r²SCAN gives trigonal tellurium [P3$_{1}$21] a m$_{h}$* (harmonic average over directions) of 0.244 mₑ, a G$_{VRH}$ of 11.58 GPa, a VRH-averaged elastic modulus E of 28.17 GPa, an elastic stiffness constant C$_{11}$ of 21.09 GPa and an elastic stiffness constant C$_{12}$ of 5.40 GPa. In the lab, it shows a hole mass of 0.19 m_e, a shear modulus of 16 GPa (trigonal), a Young's modulus of 41 GPa, a C11 of 32.7 GPa (trigonal, single crystal, constant electric field) and a C12 of 8.45 GPa (single crystal).